With DFT-PBEsol, we obtain for CdHgSTe [Pmm2] (+0.8% biaxial strain in the (001) plane) an energy relative to the unstrained cell of 0.488 meV/atom and a mean in-plane stress, positive in tension of 0.332 GPa.

Calculations on Ca4AsP11 [P1] with DFT-PBEsol (remark: without LO-TO splitting) yield a highest zone-center phonon of 454 cm⁻¹.

With r2SCAN+D3(BJ), we obtain for tetragonal GeO2 (-1% uniaxial strain along [110]) a theoretical smallest direct gap of 2.670 eV. As measured, unstrained GeO2 (rutile, P42/mnm) has a band gap of 4.68 eV (10 K, optical absorption).

With DFT-r2SCAN, we obtain for NaLi2Lu3S6 [C2/m] a mean electronic relative permittivity of 5.173 and a long-wavelength refractive index (mean over directions) of 2.274.